Calculated properties

TaScBO (space group No. 187)
functional: MACE-MPA-0 (machine-learned potential)
volume: 11.8 A^3/atom

YPd3Ge (space group P4mm), +1% biaxial strain in the (001) plane
functional: DFT-r2SCAN
volume: 18.4 A^3/atom

wurtzite zinc(II) sulfide
functional: DFT-r2SCAN
volume: 19.5 A^3/atom
experiment: volume = 19.81 Å³/atom (diffraction)

FeCu3 (space group P4/mmm), +1.2% biaxial strain in the (001) plane
functional: DFT-PBEsol
volume: 11.5 A^3/atom

SrBiS2F (space group P4/nmm)
functional: PBE+D3(BJ)
volume: 22.5 A^3/atom
experiment: volume = 22.98 Å³/atom (300 K, diffraction)

GaIn2P2As (space group No. 156)
functional: PET-MAD-S 1.6 (machine-learned potential)
volume: 24.7 A^3/atom

lanthanum yttrium oxide La3YO6 (space group No. 156)
functional: SevenNet-0 (machine-learned potential)
volume: 15.9 A^3/atom

CaF2 (calcium fluoride) (space group No. 136), (001) plane strained biaxially by +1.2%
functional: DFT-PBE
volume: 16.6 A^3/atom
experiment: unstrained CaF2 (Fm-3m): volume = 13.59 Å³/atom (diffraction)

WPtSe4 (space group P3m1)
functional: vdW-DF-C09
volume: 20.9 A^3/atom

SrBaHf2O6 (space group P4/mmm)
functional: AM05
volume: 14.1 A^3/atom

MgCdPb2O4 (space group P4mm), at 4 GPa
functional: rev-vdW-DF2
volume: 15.7 A^3/atom

cerium hafnium silicide CeHf3Si4 (space group No. 6), +1% uniaxial deformation along [100]
functional: SevenNet-l3i5 (machine-learned potential)
volume: 18.5 A^3/atom

ZrSi5C5Sn (space group No. 156)
functional: PET-OMat-S (machine-learned potential)
volume: 13.2 A^3/atom

strontium aluminum zirconium oxide SrAl2ZrO6 (space group No. 123), pressure: 3 GPa
functional: SevenNet-0 (machine-learned potential)
volume: 10.2 A^3/atom

Co3Ti3GeSi2 (space group No. 189)
functional: SevenNet-0 (machine-learned potential)
volume: 13.3 A^3/atom

WMoS2Se2 (space group P-6m2), -1% uniaxial strain along [1-100]
functional: PBE+D3(BJ)
volume: 18.4 A^3/atom

Mo2SeTe3 (space group P3m1)
functional: rev-vdW-DF2
volume: 24.0 A^3/atom

Co-Pt-Pd-Ni compound CoPtPdNi (space group No. 47)
functional: PET-OMat-S (machine-learned potential)
volume: 13.3 A^3/atom

Nb4AsP3 (space group No. 25), (001) plane strained biaxially by +1%
functional: PET-OMat-S (machine-learned potential)
volume: 16.8 A^3/atom

potassium sodium gallium oxide KNaGa2O4 (space group No. 2)
functional: SevenNet-0 (machine-learned potential)
volume: 11.8 A^3/atom

L10 FePt (space group P4/mmm)
functional: MACE-MPA-0 (machine-learned potential)
volume: 14.1 A^3/atom
experiment: volume = 13.80 Å³/atom (diffraction)

PbZrSe3 (space group P63/mmc)
functional: DFT-r2SCAN
volume: 27.5 A^3/atom

ferroelectric LiTaO3 (space group R3c), +1.5% uniaxial strain along [11-20]
functional: DFT-PBE
volume: 10.9 A^3/atom
experiment: unstrained LiTaO3 (R3c): volume = 10.56 Å³/atom (diffraction)

CuF (cuprous fluoride) (space group No. 216)
functional: DFT-r2SCAN
volume: 13.7 A^3/atom